{"formula": "hexagonal ReNbS₄", "sg": "P6̄m2, no. 187", "case": "pressurized to 6 GPa", "xc": "rev-vdW-DF2", "cell volume per atom [Å³/atom]": 16.7}
{"formula": "monoclinic ordered Sn₀.₂₅Ge₀.₅₆₂₅Si₀.₁₈₇₅", "sg": "Cm, no. 8", "case": "biaxially strained by -1% in the (100) plane", "xc": "MACE-MPA-0 (machine-learned potential)", "cell volume per atom [Å³/atom]": 25.2}
{"formula": "tetragonal HfSi₂C₃", "sg": "I4̄m2, no. 119", "xc": "DFT-PBEsol", "cell volume per atom [Å³/atom]": 12.0}
{"formula": "cubic Rh₂Co", "sg": "Fm3̄m, no. 225", "xc": "SevenNet-0 (machine-learned potential)", "cell volume per atom [Å³/atom]": 14.9}
{"formula": "monoclinic Cu₅Ni", "sg": "C2/m, no. 12", "case": "biaxially strained by +1% in the (001) plane", "xc": "DFT-PBEsol", "cell volume per atom [Å³/atom]": 11.2}
{"formula": "monoclinic BaCsSb₄", "sg": "Pm, no. 6", "case": "biaxially strained by -1% in the (100) plane", "xc": "revPBE+D3(BJ)", "cell volume per atom [Å³/atom]": 37.7}
{"formula": "La2ScAlO6", "sg": "R-3", "case": "+1% uniaxial strain along [1-100]", "xc": "DFT-PBE", "cell volume per atom [Å³/atom]": 12.4}
{"formula": "NaTl-type CdLi", "sg": "Fd3̄m, no. 227", "xc": "DFT-r2SCAN", "cell volume per atom [Å³/atom]": 18.6}
{"formula": "In2PAs", "sg": "P-4m2", "xc": "PET-OMAD-S (machine-learned potential)", "cell volume per atom [Å³/atom]": 26.8}
{"formula": "monoclinic ordered WSe₁.₇₅Te₀.₂₅", "sg": "Pm, no. 6", "case": "biaxially strained by -0.8% in the (001) plane", "xc": "r²SCAN+D3(BJ)", "cell volume per atom [Å³/atom]": 20.9}
{"formula": "triclinic silicon(IV) oxide", "sg": "P1, no. 1", "xc": "AM05", "cell volume per atom [Å³/atom]": 16.9, "experimental value": "volume 14.74 Å³/atom (diffraction)"}
{"formula": "Ca2Ni2SiO7", "sg": "P-421m", "xc": "PBE+U", "cell volume per atom [Å³/atom]": 13.0}
{"formula": "orthorhombic Ni₂Pt", "sg": "Immm, no. 71", "xc": "DFT (LDA)", "cell volume per atom [Å³/atom]": 11.8}
{"formula": "SCl", "sg": "Aea2", "xc": "rev-vdW-DF2", "cell volume per atom [Å³/atom]": 26.2}
{"formula": "CuPt-ordered In₀.₅Ga₀.₅Sb", "sg": "R3m, no. 160", "case": "uniaxially strained by -2% along [112̄0]", "xc": "DFT-PBEsol", "cell volume per atom [Å³/atom]": 31.3}
{"formula": "zinc-blende titanium(IV) carbide", "sg": "F4̄3m, no. 216", "xc": "DFT-r2SCAN", "cell volume per atom [Å³/atom]": 13.2, "experimental value": "TiC (Fm-3m): volume 10.13 Å³/atom (diffraction)"}